HfTiS4 in I-4m2 (at 5 GPa) was studied in MACE-MPA-0 (machine-learned potential), where its volume equals 19.9 Å³ per atom. Within PBEsol, Hg4Se3Te in #8 is found to have a volume of 29.3 Å³ per atom. Within r2SCAN, SnGe in #22 is found to have a volume of 23.2 Å³ per atom. NaLiSb2F12 in R-3m was studied in PET-MAD-S 1.6 (machine-learned potential), where its volume equals 16.3 Å³ per atom. HfGeO4 in #31 ((001)-plane biaxial strain: -1.6%) was studied in PET-MAD-S 1.6 (machine-learned potential), where its volume equals 17.3 Å³ per atom. Experiment gives unstrained HfGeO4 (I41/a) a volume of 10.34 Å³/atom (diffraction). Sr2BiTaO6 in P4/mmm was studied in SevenNet-0 (machine-learned potential), where its volume equals 15.6 Å³ per atom. Within Stillinger-Weber (force field), CdZnTe2 in #115 is found to have a volume of 31.1 Å³ per atom. Within PBEsol, Ag2AuBr3 in P-3m1 is found to have a volume of 22.8 Å³ per atom. Ga4SeS3 in P3m1 was studied in PBE+D3(BJ), where its volume equals 22.2 Å³ per atom. TiMo3N4 in #10 was studied in r2SCAN, where its volume equals 9.9 Å³ per atom. Within PBE+U, Gd2SmPb3Ge2 in #63 is found to have a volume of 26.6 Å³ per atom. Within PBE, rocksalt LiCl (ε_[001] = -0.8%, uniaxial) is found to have a volume of 17.0 Å³ per atom. In the lab, unstrained LiCl (Fm-3m) shows a volume of 17.00 Å³/atom (diffraction).